Simulation summary

compound  symmetry  case  expt.  method  result
C49 ZrSi2  -  at 15 GPa  ZrSi2 (Cmcm): a = 3.697, b = 14.74, c = 3.666 Å (powder, Debye-Scherrer X-ray diffraction, on the paper's own axes); ZrSi2 (orthorhombic, Cmcm) at ambient pressure: density = 4880 kg/m³  r2SCAN  lattice parameter along the a axis 3.593 Å; unit cell dimension b 14.18 Å; c-axis lattice parameter 3.581 Å; density 5.367 g cm⁻³; mean nearest-neighbour distance 2.509 Å; shortest Zr–neighbor distance in the first coordination shell 2.634 Å
CoPtPdCu  F-43m  -  -  HSE06  electronic DOS in a window of about ±0.2 eV centered on the Fermi energy 0.475 states/eV per atom; DOS spin polarization near EF -63.22 %; maximum site-projected spin moment 2.360 Bohr magnetons